{"compound": "cubic manganese silicide (MnSi)", "space_group": "Pm-3m, #221", "method": "OFR2", "average volume per atom [Å³ per atom]": 10.6, "experiment": "MnSi (P213): volume 11.82 Å³/atom (diffraction)"}
{"compound": "cubic chromium carbide (CrC)", "space_group": "Fm-3m, #225", "system": "-2% (001) biaxial strain", "method": "AM05", "average volume per atom [Å³ per atom]": 7.9}